DFT results

| Crystal | Symmetry | Case | measured | Method | Remark | Highest optical phonon frequency at Γ [cm⁻¹] |
|---|---|---|---|---|---|---|
| Ge3N4 | P31c | +2.4% biaxial strain in the (11-20) plane | unstrained Ge3N4 (Fd-3m): highest zone-centre phonon 856 cm⁻¹ (powder, Raman spectroscopy) | DFT (r2SCAN) | without LO-TO splitting | 868 |
| MgPo | F-43m | - | - | DFT-LDA | without LO-TO splitting | 226 |
| In5P2As3 | Cm | - | - | hybrid DFT (HSE06) | without LO-TO splitting | 324 |
| ordered Sr0.5Ca0.5Mg2ZnSn | Amm2 | - | - | PET-MAD-S 1.6 (machine-learned potential) | without LO-TO splitting | 262 |
| Rh5Mg | Cmmm | - | - | DFT (PBEsol) | without LO-TO splitting | 318 |
| AlTiPt6 | P4/mmm | - | - | hybrid DFT (HSE06) | without LO-TO splitting | 270 |
| Ag2HgGeS4 | I-42m | -3% biaxial strain in the (001) plane, other dimensions held | - | DFT (r2SCAN) | without LO-TO splitting | 405 |
| LaCuAs | P-6m2 | - | - | DFT (PBEsol) | without LO-TO splitting | 240 |
| RbCuSe | P63/mmc | - | - | DFT (r2SCAN) | without LO-TO splitting | 182 |
| Ti2N2O | C2/m | - | - | SevenNet-l3i5 (machine-learned potential) | without LO-TO splitting | 665 |
| ordered Mg0.5Cd0.5Se0.5S0.5 | Pmm2 | biaxial ε_∥ = -1.5%, (001) plane | - | DFT (r2SCAN) | without LO-TO splitting | 279 |
| InHCl | Immm | cell parameters taken from InHBr | - | DFT (PBEsol) | without LO-TO splitting | 4165 |
| HfSnSe2Te2 | P-3m1 | -2.4% [0001] uniaxial strain | - | r2SCAN+D3(BJ) | without LO-TO splitting | 244 |
| Cu2InO4 | I41/a | - | - | SevenNet-0 (machine-learned potential) | without LO-TO splitting | 575 |
| TaWMoP3 | Cm | - | - | DFT (PBEsol) | without LO-TO splitting | 426 |
| KNa2AuS2 | Pnnm | - | - | N12 | without LO-TO splitting | 373 |